MgZrIrIn in #216, +1.5% (001) biaxial strain / DFT-r2SCAN (remark: without LO-TO splitting) / top zone-centre optical mode 291 cm⁻¹
LaIr2B2N in #139, ε_[001] = +0.8%, uniaxial / SevenNet-0 (machine-learned potential) / strain energy 0.491 meV/atom / uniaxial stress (+ tensile, − compressive) 1.509 GPa
Sc3In2AlN6 in #10 / DFT-PBEsol (remark: doubtful) / mean clamped-ion dielectric constant 10.28 / mean long-wavelength refractive index 3.206
Ga3AlN4 in #121, -1.2% (001) biaxial strain / DD-RSH-CAM / calculated band gap Eg 4.16 eV [expt.: Ga3AlN4 (alloy, P63mc): band gap 3.95 eV (film, 106 nm, 300 K, spectroscopic ellipsometry)]
PbSTe in #186, keeping the SnSTe lattice / r2SCAN+rVV10 / average DOS within approximately ±0.2 eV of the Fermi level 0.810 states/eV per atom
Ti3AlC in #221, +1.2% (001) biaxial strain / PBEsol+DMFT / calculated band gap Eg 0.00 eV
In5AlAs6 in Pmm2 / r2SCAN0 / calculated band gap Eg 1.49 eV
La2S2Se in #71 / DFT-PBEsol / static dielectric constant 13.7
beta-cristobalite-type germanium dioxide in #122, ε_[001] = -1.2%, uniaxial / DFT-PBEsol / strain energy 0.215 meV/atom / uniaxial stress (+ tensile, − compressive) -0.333 GPa
hafnon (hafnium silicate) / DFT-r2SCAN / length of lattice vector a 6.556 angstrom / c 5.966 angstrom / volumetric mass density 7.009 g/cm³ / average nearest-neighbor distance ⟨dNN⟩ 1.704 angstrom / mean bond length at the Hf site for 8-fold coordination 2.182 angstrom [expt.: a = 6.572, c = 5.963 Å (zircon-type tetragonal, earlier structure determination), density 7 g/cm³ (tetragonal, 298 K)]
T′-phase lanthanum cuprate, ε_biax = +3% in the (110) plane, all other strains zero / HISS / average DOS within approximately ±0.2 eV of the Fermi level 0.084 states/eV per atom / strain energy 26.01 meV/atom / half-trace of the in-plane stress tensor (compression negative) 9.148 GPa
Pb2GeSi7 in #44 / DFT-HSE06 (remark: doubtful) / calculated minimum direct band gap 0.252 eV
LaPtSn in #187, ε_biax = -3.6% in the (11-20) plane, all other strains zero / DFT-r2SCAN (remark: without LO-TO splitting) / top zone-centre optical mode 197 cm⁻¹
TaAu2 in #191 / DFT-PBEsol / wavenumber of the lowest-lying optical phonon at the Brillouin zone centre (negative if imaginary) 44.84 cm⁻¹
Ga4TeSe3 in #6 / rVV10 / bulk modulus 29 GPa
Sc2S2Se in Immm / DFT-PBEsol / CBM effective mass 0.42 mₑ
InAlP2 in #156, -1.5% (0001) biaxial strain / PBEsol+D3(BJ) / mean atomic volume 22.1 Å³ per atom
LaYCo in #71, ε_[100] = +1.6%, uniaxial / DFT-PBEsol / calculated band gap Eg 0.00 eV
Zr2CrN in #164 / DFT-r2SCAN / transverse sound velocity vt of the polycrystalline aggregate 3.586 km s⁻¹ / elastic-constant Debye temperature TD 465.4 K
wurtz-kesterite Ag2ZnSiS4, -1.5% (010) biaxial strain / DFT-r2SCAN / wavenumber of the lowest-lying optical phonon at the Brillouin zone centre (negative if imaginary) 32.82 cm⁻¹ / mean clamped-ion dielectric constant 5.846 / mean long-wavelength refractive index 2.418
Nb5Pd in #65, -2% (010) biaxial strain / DFT-PBEsol / mean atomic volume 16.7 Å³ per atom
fergusonite lutetium niobate / r2SCAN+D3(BJ) / mean clamped-ion dielectric constant 4.620 / mean long-wavelength refractive index 2.150
Pd (palladium) in #166 / DFT-HSE06 / average DOS within approximately ±0.2 eV of the Fermi level 1.624 states/eV per atom
CsRbAs2F8 in #5 / DFT-HSE06 / calculated minimum direct band gap 6.263 eV
ScYIr4 in #216 / DFT-HSE06 / mean atomic volume 17.1 Å³ per atom
W2S in #129 / GFN1-xTB (tight binding) (remark: doubtful: it relaxed to a cell whose proportions differ from the given one's by over 8%) / average DOS within approximately ±0.2 eV of the Fermi level 0.758 states/eV per atom
In4AlSb3P2 in #8, ε_biax = +1% in the (001) plane, all other strains zero / PET-OMAD-S (machine-learned potential) / wavenumber of the lowest-lying optical phonon at the Brillouin zone centre (negative if imaginary) 38.62 cm⁻¹
In2SeBr6 in #87 / DFT-r2SCAN / ω_max(Γ) of the simulation cell 206.2 cm⁻¹
Sr2LuWO6 in C2/m, +6.75% shear strain between [100] and [010] / optB88-vdW / calculated band gap Eg 0.00 eV
Cd2Pb2P3Sb in #5 / TASK / average DOS within approximately ±0.2 eV of the Fermi level 0.016 states/eV per atom
Sc2Pt2Ni2ZnIn in P-4m2 / DFT-r2SCAN (remark: doubtful: the cell and its end members may not have kept one structure) / energy of mixing ΔE_mix (reference states: ScPtNiZn and ScPtNiIn, both in space group I-4m2) 21.39 meV/atom
MgYScHfO6 in #146, -2.4% (0001) biaxial strain / DFT (LDA) / mean atomic volume 11.4 Å³ per atom